DFT results

| Formula | Symmetry | Method | Cell volume per atom [Å³ per atom] | measured |
|---|---|---|---|---|
| wurtzite-derived Zn₂PN₃ | - | r2SCAN+rVV10 | 10.4 | - |
| Au₇CdAl₂ | I4/mmm, no. 139 | DFT-r2SCAN | 18.2 | - |
| C₃H₉O₃NS | P2₁2₁2₁, no. 19 | r2SCAN+D4 | 8.3 | volume 8.73 Å³/atom (295 K, diffraction) |
| Mn4CoNi3Ge4 | Pm | DFT-r2SCAN | 13.3 | - |